First-principles data

| Formula | Symmetry | Case | Theory | Remark | Result | measured |
|---|---|---|---|---|---|---|
| Zr<sub>2</sub>Ru<sub>3</sub>CoSi<sub>2</sub>Ge | No. 38 | - | hybrid DFT (HSE06) | - | theoretical band gap 0.00 eV | - |
| Ge<sub>2</sub>Te<sub>5</sub> | No. 12 | shear strain of +1.8% between the [100] and [010] directions | hybrid DFT (HSE06) | - | theoretical band gap 0.73 eV | - |
| FrNa<sub>2</sub>LiCu<sub>2</sub>P<sub>2</sub> | No. 12 | under 2 GPa pressure | DFT-PBEsol | - | lattice constant a 9.243 Å; lattice constant b 5.382 Å; lattice constant c 7.252 Å; density 4.607 g/cm³; mean distance to the nearest neighbour 2.596 Å; shortest distance from P to its first shell of neighbours 2.207 Å | - |
| beta-PbO<sub>2</sub> | No. 136 | (110) plane strained biaxially by +1% | DFT (r2SCAN) | - | volume 14.4 Å³/atom | unstrained PbO2 (P42/mnm): volume = 13.88 Å³/atom (diffraction) |
| UCoGa<sub>5</sub> | No. 123 | - | DFT (r2SCAN) | - | density of states within about 0.2 eV of the Fermi level 0.469 states/eV per atom | - |
| MoNi<sub>2</sub>Ag | No. 123 | - | DFT-PBEsol | - | formation energy 0.07 eV/atom | - |
| Cu<sub>5</sub>Zn<sub>4</sub>Sn | No. 123 | - | hybrid DFT (HSE06) | - | density of states within about 0.2 eV of the Fermi level 0.223 states/eV per atom | - |
| In3Al3Sb4As2 | P3m1 | - | r2SCANh | - | theoretical smallest direct gap 0.226 eV | - |
| Ge<sub>7</sub>C | No. 25 | (010) plane strained biaxially by +3% | DFT-PBEsol | - | density of states within about 0.2 eV of the Fermi level 0.100 states/eV per atom; energy relative to the unstrained cell 18.34 meV/atom; mean in-plane stress, positive in tension 4.760 GPa | - |
| SrNiGa<sub>3</sub> | No. 107 | - | PBEsol+DMFT | - | largest lasting moment of a d shell in the paramagnet 0.058 μB; largest instantaneous moment of a d shell 0.965 μB; mass enhancement of the quasiparticles 1.104 | - |
| W<sub>2</sub>Au<sub>10</sub>Zn<sub>3</sub>Pd | No. 38 | - | DFT (r2SCAN) | - | density of states within about 0.4 eV of the Fermi level 0.441 states/eV per atom | - |
| Cu<sub>2</sub>SnSb | No. 26 | using the Au<sub>2</sub>SnSb cell parameters | DFT (LDA) | doubtful | density of states within about 0.4 eV of the Fermi level 0.459 states/eV per atom | - |
| Y<sub>4</sub>STe<sub>5</sub> | No. 12 | - | DFT-PBEsol | - | elastic Debye temperature 200.2 K | - |
| Ni<sub>2</sub>V<sub>2</sub>O<sub>7</sub> | No. 15 | using the Zn<sub>2</sub>V<sub>2</sub>O<sub>7</sub> cell parameters | hybrid DFT (HSE06) | - | largest spin moment on one atom 1.739 μB | - |
| MgZrCo2 | Fm-3m | - | WC | - | density of states within about 0.2 eV of the Fermi level 0.419 states/eV per atom; mean Fermi velocity 3.422 10⁵ m/s | - |
| BaB<sub>2</sub>F<sub>8</sub> | No. 164 | using the SrB<sub>2</sub>F<sub>8</sub> cell parameters | hybrid DFT (HSE06) | - | theoretical band gap 10.60 eV | - |
| MnIr<sub>2</sub> | No. 12 | - | hybrid DFT (HSE06) | not the ground state; doubtful | volume 12.8 Å³/atom | - |
| CoPtNi<sub>6</sub>Si<sub>8</sub> | No. 6 | (001) plane strained biaxially by -2% | DFT-PBEsol | - | density of states within about 0.4 eV of the Fermi level 0.268 states/eV per atom; energy relative to the unstrained cell 7.902 meV/atom; mean in-plane stress, positive in tension -4.868 GPa | - |
| Pb5SnS5Se | Pm | - | DFT-PBEsol | - | lattice constant a 7.233 Å; lattice constant b 4.173 Å; lattice constant c 10.22 Å; density 7.500 g/cm³; mean distance to the nearest neighbour 2.906 Å; β of the conventional cell 90.03 ° | - |
| Mg<sub>2</sub>Ni | No. 225 | - | DFT (r2SCAN) | without LO-TO splitting | highest zone-center phonon 276 cm-1 | - |
| TiPt<sub>8</sub> | No. 139 | ε_[001] = +1%, uniaxial | PET-OMat-S (machine-learned potential) | - | volume 15.5 Å³/atom | unstrained TiPt8 (I4/mmm): volume = 14.96 Å³/atom (diffraction) |
| Pb2Sb2S3Po2 | P-3m1 | - | hybrid DFT (HSE06) | - | theoretical band gap 0.33 eV | - |
| BaMoCl<sub>6</sub> | No. 148 | - | DFT-PBEsol | - | density 3.352 g/cm³; mean distance to the nearest neighbour 2.455 Å; lattice constant a 6.518 Å; lattice constant c 18.02 Å; mean distance from the Cl site to its first shell of neighbours 2.365 Å | - |
| Mg<sub>6</sub>Rh<sub>2</sub>Pt | No. 164 | - | PBEsol+DMFT | - | largest lasting moment of a d shell in the paramagnet 0.016 μB; largest instantaneous moment of a d shell 0.940 μB; mass enhancement of the quasiparticles 1.035 | - |
| In<sub>7</sub>Te | No. 225 | - | DFT (LDA) | doubtful: the k-mesh, or the interpolation on it, may be too coarse | density of states within about 0.2 eV of the Fermi level 0.377 states/eV per atom | - |
| ScF<sub>3</sub> | No. 194 | - | hybrid DFT (HSE06) | - | volume 10.0 Å³/atom | ScF3 (Pm-3m): volume = 16.15 Å³/atom (300 K, diffraction) |
| Hg<sub>3</sub>Zn<sub>4</sub>Te<sub>7</sub> | No. 160 | - | vdW-DF-cx | doubtful: the gap is so narrow that the bands may be crossed or inverted | theoretical band gap 0.10 eV | - |
| In<sub>2</sub>Ga<sub>3</sub>As<sub>2</sub>Bi<sub>3</sub> | No. 44 | +1.5% biaxial (001) strain at constant perpendicular cell length | DFT (r2SCAN) | - | density of states within about 0.2 eV of the Fermi level 0.070 states/eV per atom; energy relative to the unstrained cell 4.235 meV/atom; mean in-plane stress, positive in tension 1.496 GPa | - |
| Ga2AsSb | Fdd2 | I-42d order | PBEsol+D3(BJ) | doubtful: the gap is so narrow that the bands may be crossed or inverted | theoretical band gap 0.14 eV | GaAs0.5Sb0.5 (alloy, F-43m): band gap = 0.81 eV |
| HfRu<sub>4</sub>Zn<sub>2</sub>Ge | No. 123 | - | WC | - | density of states within about 0.2 eV of the Fermi level 0.974 states/eV per atom | - |
| Ag2Tl | Cmcm | - | DFT (r2SCAN) | - | density of states within about 0.2 eV of the Fermi level 0.266 states/eV per atom | - |
| Au<sub>4</sub>Sn<sub>2</sub>BiSb | No. 119 | - | AM05 | - | density of states within about 0.2 eV of the Fermi level 0.409 states/eV per atom | - |